DFT results

zinc blende cadmium(II) sulfide (F-43m, #216), -2.4% isotropic strain within the (001) plane / HSE06@PBE / computed E_gap: 1.99 eV [experiment: unstrained CdS (sphalerite, F-43m): band gap = 2.4 eV]
C4Si3Ti (P-4m2, #115), +2% isotropic strain within the (001) plane / GW (G₀W₀@PBEsol) / computed E_gap: 1.44 eV
AlAsGa2P2 (P3m1, #156) / r²SCAN+rVV10 / computed E_gap: 1.75 eV
otavite (cadmium carbonate), P = 3 GPa / PBE0@PBE / computed E_gap: 5.63 eV
RbYS2 (R-3m), -0.8% biaxial strain in the (0001) plane / mBJ / computed E_gap: 3.29 eV [experiment: RbYS2 (R-3m): optical gap = 4.04 eV (at room temperature, from photoluminescence excitation spectra, on an Eu-doped single crystal)]
Ba2CaN2 (I4/mmm) / PBE+D4 / computed E_gap: 0.00 eV
Cu3Au-type Cu3Pd / PBE / computed E_gap: 0.00 eV [experiment: Cu3Pd (Fm-3m): band gap = 0 eV (a metal, no gap)]
magnesium germanium nitride (P3m1, #156), +0.75% isotropic strain within the (0001) plane / r²SCAN+D3(BJ) / computed E_gap: 0.54 eV [experiment: MgGeN2 (Pna21): band gap = 4.28 eV (film, optical transmittance)]
antifluorite disodium oxide, P = 10 GPa / PBE+D3(BJ) / computed E_gap: 2.73 eV
Sr2ZnN2 (I4/mmm) / LDA / computed E_gap: 0.82 eV
α-copper gallium oxide / PBE0 / computed E_gap: 3.15 eV [experiment: band gap = 2.55 eV (powder, optical absorption)]
perovskite AlCTi3, -2.25% isotropic strain within the (001) plane / r²SCAN+rVV10 / computed E_gap: 0.00 eV
zinc-blende InP (F-43m), -0.75% biaxial strain in the (001) plane / mBJ / computed E_gap: 1.63 eV [experiment: unstrained InP (zinc blende, F-43m): band gap = 1.34 eV (300 K)]
α-boron (R-3m, #166), -2.4% isotropic strain within the (10-10) plane / GW (G₀W₀@PBE) / computed E_gap: 1.83 eV [experiment: unstrained B (phase not stated): band gap = 1.55 eV (298 K)]
CsCl-type AlIr, P = 6 GPa / r2SCAN / computed E_gap: 0.00 eV
wurtzite aluminum nitride, +4.5% isotropic strain within the (0001) plane / GW (G₀W₀@PBE) / computed E_gap: 4.81 eV [experiment: unstrained AlN (wurtzite, P63mc): band gap = 6.2 eV (298 K)]